## ordered Mg0.5Cd0.5ZnSnO4 [Pm]
HSEsol results
calculated band gap: 2.37 eV

## ordered Ge0.75Si0.25 [P3m1]
HSE06 results
calculated widest gap near the Fermi level: 0.659 eV
calculated gap between filled and empty levels: 0.659 eV

## aluminum niobium telluride (AlNbTe4) [P2/m], 2D sheet, 2 monolayers
LDA results
calculated band gap: 0.00 eV

## Si6C3SnGe2 [Cm]
PET-OMat-S (machine-learned potential) results
volume: 16.7 Å³ per atom

## silver technetium oxide (AgTcO4) [I41/a]
LDA results
volume: 12.2 Å³ per atom
lab value: volume 13.84 Å³/atom (100 K, diffraction)

## L12 Pd3Fe
PBEsol results
density of states within about 0.2 eV of the Fermi level: 0.915 states/eV per atom
spin polarisation near the Fermi level: -49.36 %
largest spin moment on one atom: 3.244 μB
lab value: ordered moment 3.1 μB (ordered, for Fe)

## ordered AlP0.2As0.8 [Imm2], (100) slab, 8.0 Å slab
r2SCAN results
remark: doubtful: it includes the strain energy of another functional's geometry
surface energy: 0.88 J/m²

## ordered W0.5Mo0.5GeSi [C2/m], (100) slab, 12.1 Å slab
BLYP results
density of states within about 0.2 eV of the Fermi level: 0.576 states/eV per atom

## ordered Sn0.25Ge0.125Si0.625 [Pm]
PBE results
remark: doubtful: the gap is so narrow that the bands may be inverted
hole mass (harmonic mean over directions): 0.123 m_e

## S-phase MgCuAl2, neutral native Al interstitial (Al_i), cell size N_atoms = 32
r²SCAN+rVV10 results
density of states within about 0.4 eV of the Fermi level: 0.239 states/eV per atom

## 3C-SiC [F-43m], (110) slab, 10.8 Å slab, dangling bonds saturated with H
r2SCAN results
calculated smallest direct gap: 2.308 eV
lab value: bulk SiC (3C, F-43m): smallest direct gap 5.8 eV (X5v-X1c critical point transition, assigned with band calculation, reflectivity)

## thortveitite-type Y2Si2O7, (110) slab, 16.3 Å slab
r2SCAN results
electron affinity: 1.68 eV

## Cu2GaAl2 [P3m1]
rev-vdW-DF2 results
calculated band gap: 0.00 eV

## Ge5Si3 [P3m1], neutral Kr interstitial, 32-atom cell
HSE06@PBE results
remark: doubtful
calculated widest gap near the Fermi level: 0.345 eV
calculated gap between filled and empty levels: 0.345 eV

## indium gallium aluminum phosphide (In3Ga2AlP6) [Pm]
PET-OMat-S (machine-learned potential) results
bulk modulus: 69 GPa

## yttrium scandium tantalum oxide (YScTa2O8) [P2]
WC results
remark: doubtful
hole mass (harmonic mean over directions): 2.726 m_e